First-principles data

## AsHfTe (Immm)
r2SCAN results
volume per atom: 22.5 Å3/atom

## Ba₈O₂₇Sb₁₀ (R-3)
r2SCAN results
volume per atom: 15.4 Å3/atom

## Bi₂C₄O₆ (C2/m)
rev-vdW-DF2 results
volume per atom: 14.1 Å3/atom

## CuIr (P4/nmm)
r2SCAN results
volume per atom: 13.0 Å3/atom

## CoNi₂Se₄ (Cm)
r2SCAN+rVV10 results
volume per atom: 16.5 Å3/atom

## Ba3GeO4 (Pmn21)
r2SCANh results
volume per atom: 20.3 Å3/atom

## B₂MnTa₂ (P4/mbm)
r2SCAN+rVV10 results
volume per atom: 11.1 Å3/atom

## BaCu (Cmcm)
rev-vdW-DF2 results
volume per atom: 31.8 Å3/atom

## HfLaN₂ (R-3m)
r2SCAN results
volume per atom: 14.3 Å3/atom

## SrBi2 (C2/m)
r2SCAN+rVV10 results
volume per atom: 36.9 Å3/atom

## Ca2FePtO6 (P21/c)
r2SCAN+U results
volume per atom: 11.4 Å3/atom

## Cd₂Na₂Te₅Tl₃ (C2/m)
r2SCAN+rVV10 results
volume per atom: 31.8 Å3/atom

## Ba7Ir6O19 (C2/m)
r2SCAN results
volume per atom: 14.5 Å3/atom
experiment: volume 14.58 Å³/atom (diffraction)

## Ni₅Se₈ (F-43m)
r2SCAN+rVV10 results
volume per atom: 18.3 Å3/atom

## CaNi₃ (R-3m)
r2SCAN+rVV10 results
volume per atom: 14.0 Å3/atom

## beta-MgMoO₄
r2SCAN0 results
volume per atom: 13.1 Å3/atom
experiment: volume 13.23 Å³/atom (293 K, diffraction)